AlIn₅P₄Sb₂ (P3m1) / PBEsol (remark: without LO-TO splitting) / top optical phonon 414 cm⁻¹
ZnAg₄Sc₅ (P4/mmm) / LDA / density of states within about 0.2 eV of the Fermi level 0.923 states/eV per atom
ordered Cd₀.₅Zn₀.₅S₀.₅Se₀.₅ (R3m), same cell size and shape as MgZnSSe / LDA / lowest optical phonon at the zone centre (negative if imaginary) 43.37 cm⁻¹
monoclinic Ag₂CO₃, uniaxially strained by +2% along [001] / r2SCAN / computed band gap 0.81 eV [lab value: Ag2CO3 (P21/m): optical gap = 2.36 eV (from a Tauc plot for an indirect gap, at an unstated temperature, by diffuse reflectance, on a powder)]
ordered Cd₀.₂₅Mg₀.₇₅S₀.₆₂₅Te₀.₃₇₅ (P3m1), (0001)-plane biaxial strain: -1% / r2SCAN / hole mass (harmonic mean over directions) 0.378 m_e / energy relative to the unstrained cell 1.602 meV/atom / mean in-plane stress, positive in tension -0.898 GPa
Bi₂Ba₃P₄ (C2/c) / r2SCAN / mean electron mass 0.57 electron masses
WCrSi4C6 (P3m1) / SevenNet-l3i5 (machine-learned potential) / volume 11.0 Å³ per atom
C₆H₈N₂ (P2₁/c), under 1.5 GPa pressure / GW (G0W0 from r2SCAN) / computed smallest direct gap 5.262 eV